Calculated properties

anhydrite (CaSO4) in Cmcm, +0.8% uniaxial strain along [100] by MACE-MPA-0 (machine-learned potential) → volume 13.3 Å³ per atom; vs lab value: unstrained CaSO4 (Cmcm): volume = 12.73 Å³/atom (diffraction)
BiSeCl in #62 by PBE+D3(BJ) → volume 27.4 Å³ per atom
27R-SiC in #160, (0001) in-plane biaxial strain of +1% by GFN1-xTB (tight binding) → volume 11.5 Å³ per atom; vs lab value: unstrained SiC (27-layer polytype, R3m): volume = 10.34 Å³/atom (diffraction)
HfZrO4 in Pban by GGA-PBE → volume 11.4 Å³ per atom
Ru₃Ni in #71, at 1.5 GPa by SevenNet-l3i5 (machine-learned potential) (remark: doubtful: it relaxed to a cell whose proportions differ from the given one's by over 8%) → volume 13.1 Å³ per atom
hcp Lu by GGA-PBE → volume 29.0 Å³ per atom; vs lab value: volume = 29.50 Å³/atom (diffraction)
Ca2PBr in P-6m2 by GGA-PBEsol → volume 30.7 Å³ per atom
Al2PAs in R3m, +1% biaxial strain in the (0001) plane by SevenNet-l3i5 (machine-learned potential) → volume 22.3 Å³ per atom
IrCo2Ga3 in P4/mmm, at 3 GPa by GGA-PBEsol → volume 12.1 Å³ per atom
MgCd₃MnO₆ in #167 by PBE+U → volume 12.9 Å³ per atom
Zr₂CoNiIn in #65 by PET-OMat-S (machine-learned potential) → volume 17.2 Å³ per atom
Ti₂Mo₂C₃Si in #194, (0001) in-plane biaxial strain of -2.4% by SevenNet-0 (machine-learned potential) → volume 11.5 Å³ per atom
WMoN₂ in #194 by GGA-PBE → volume 10.2 Å³ per atom
CdHgS2 in P3m1, -3.6% biaxial strain in the (10-10) plane by PET-OMAD-S (machine-learned potential) → volume 24.2 Å³ per atom
cubic K₂ReBr₆, (111) in-plane biaxial strain of +2% by GGA-PBE (remark: not the ground state) → volume 34.4 Å³ per atom; vs lab value: unstrained K2ReBr6 (Fm-3m): volume = 31.65 Å³/atom (diffraction)
Li6O2ClBr in P4/mmm, +2% biaxial strain in the (001) plane by MACE-MPA-0 (machine-learned potential) → volume 12.7 Å³ per atom
Au by SevenNet-l3i5 (machine-learned potential) → volume 18.1 Å³ per atom; vs lab value: volume = 16.96 Å³/atom (diffraction)
Ga₃AlSe₆ in #8 by SevenNet-0 (machine-learned potential) (remark: doubtful: it relaxed to a cell whose proportions differ from the given one's by over 8%) → volume 26.4 Å³ per atom
ZrTi₄Nb₃N₈ in #160, at 5 GPa by r2SCAN meta-GGA → volume 10.1 Å³ per atom
InGaZnO4 in R3m, -0.75% biaxial strain in the (0001) plane by PET-OMAD-S (machine-learned potential) → volume 11.6 Å³ per atom
MgCo2 in P63/mmc, spins ferromagnetic by DFT-LDA → volume 12.1 Å³ per atom
breithauptite (NiSb) by GGA-PBE → volume 17.6 Å³ per atom; vs lab value: volume = 17.22 Å³/atom (diffraction)
YGa3 in Pm-3m by PET-OMAD-S (machine-learned potential) → volume 18.6 Å³ per atom
KAgO in I4/mmm by PET-OMAD-S (machine-learned potential) → volume 21.6 Å³ per atom; vs lab value: volume = 22.40 Å³/atom (diffraction)
Zn4P2S in P4/mmm by GGA-PBE → volume 18.0 Å³ per atom
DyCrSn in #62 by GGA-PBE → volume 23.1 Å³ per atom
MgScAlO4 in R3m, at 2 GPa by rigid-ion Morse (force field) → volume 10.6 Å³ per atom
NaBiO₃ in #161 by r2SCAN meta-GGA → volume 13.2 Å³ per atom; vs lab value: NaBiO3 (R-3): volume = 14.31 Å³/atom (diffraction)
HfZrTi2N4 in Cmmm by PW91 → volume 10.9 Å³ per atom
TiW in P4/mmm by GGA-PBEsol → volume 16.0 Å³ per atom
rhombohedral Bi₂Se₃ in #166, at 3 GPa by GFN1-xTB (tight binding) → volume 24.5 Å³ per atom; vs lab value: Bi2Se3 (R-3m) at ambient pressure: volume = 28.38 Å³/atom (diffraction)
TaTi3Zn2Si2 in Cmcm by GGA-PBEsol → volume 14.6 Å³ per atom